| formula | space group | expt. | method | ΔHf [eV/atom] |
|---|---|---|---|---|
| TlMg3Zn8Te12 | #1 | - | HSEsol | -0.62 |
| Co2MnGe | #63 | Co2MnGe (Fm-3m): formation enthalpy -127 kJ/mol (give or take 0.031, at 298 K, by direct synthesis calorimetry) | r2SCAN | -0.22 |